Compound, Space group, System, experimental value, Theory, Calculated VBM–CBM gap [eV]
Mn2BaSb2, "I4/mmm, No. 139", -, "band gap = 0.41 eV (tetragonal ThCr2Si2-type, four-probe electrical resistivity)", r2SCAN meta-GGA, 0.53
monoclinic WO3, P21/c, on the r2SCAN structure, band gap = 2.7 eV (n-type), QSGW with the vertex, 3.82